At the HSE06@PBE level, NaCl-type BaSe (at p = 1.5 GPa) shows a calculated band gap of 2.64 eV. Experimentally, BaSe (Fm-3m) at ambient pressure has a band gap of 3.6 eV.

According to DFT-LDA, V (space group Im3̄m, no. 229) (at p = 8 GPa) has a calculated band gap of 0.00 eV. Experimentally, V (Im-3m) at ambient pressure has a band gap of 0 eV (a metal, no gap).

At the HSE03 level, GaAlBAs₃ (space group P3m1, no. 156) (+3% equibiaxial strain in (112̄0), other strain components zero) shows a calculated band gap of 0.48 eV.

According to r2SCAN+rVV10, AgAl3 (space group R-3m) has a calculated band gap of 0.00 eV.

According to PBE0@PBE, ZnTe (space group F4̄3m, no. 216) (at p = 1 GPa) has a calculated band gap of 3.02 eV. As measured, ZnTe (F-43m) at ambient pressure has a band gap of 2.26 eV.

According to optB88-vdW, ordered Sn₀.₂₅Si₀.₇₅ (space group P4̄m2, no. 115) has a calculated band gap of 0.31 eV.

According to DFT (PBE), ordered Ge₀.₂₅Si₀.₇₅ (space group P3m1, no. 156) (-3% equibiaxial strain in (0001), other strain components zero) has a calculated band gap of 0.28 eV.

According to HSE06@PBE, rock-salt LiF has a calculated band gap of 11.44 eV. In experiments on it, the optical gap is 12.61 eV (at an unstated temperature).